DFT results

DFT (PBEsol) gives ZrNiAl-type LaPtSn a volume per atom of 23.1 Å3/atom. When LaPtSn (Pnma) is measured, the volume is 23.63 Å³/atom (diffraction).

SevenNet-l3i5 (machine-learned potential) predicts that Mg4PdZn in C2/m (under uniaxial strain of +0.5% in the [010] direction) (remark: doubtful: it relaxed to a cell whose proportions differ from the given one's by over 8%) has a volume per atom of 18.9 Å3/atom.

GFN1-xTB (tight binding) gives Si6C5Ge in P3m1 (at 1.5 GPa) a volume per atom of 13.2 Å3/atom.

PET-MAD-S 1.6 (machine-learned potential) predicts that FeB-type titanium monosilicide (under uniaxial strain of -1.5% in the [001] direction) has a volume per atom of 14.7 Å3/atom.

DFT (PBE) predicts that Ni2GeBi in Amm2 has a volume per atom of 17.2 Å3/atom.

MACE-MPA-0 (machine-learned potential) predicts that Mn2AlSb in P2_1 has a volume per atom of 15.2 Å3/atom.

DFT (PBE) gives SiO2 in P6322 (at 2 GPa) a volume per atom of 15.4 Å3/atom. In the lab, SiO2 (P3221) at ambient pressure shows a volume of 12.58 Å³/atom (298 K, diffraction).

DFT (PBEsol) predicts that ordered Ge0.5Si2.5N4 in Pm (+2.25% (001) biaxial strain) has a volume per atom of 11.1 Å3/atom.

DFT (PBEsol) gives lanthanum lutetium oxide in P3m1 (at 16 GPa) a volume per atom of 13.0 Å3/atom.

rev-vdW-DF2 gives Pd2Se3S in P21 (+0.75% biaxial strain in the (001) plane) a volume per atom of 20.6 Å3/atom.

PET-MAD-S 1.6+D3(BJ) (machine-learned potential) gives cadmium thiogallate in Fd-3m a volume per atom of 19.9 Å3/atom. In the lab, CdGa2S4 (I-4) shows a volume of 22.37 Å³/atom (diffraction).

DFT (r2SCAN) gives Al5B2N7 in R3m a volume per atom of 9.2 Å3/atom.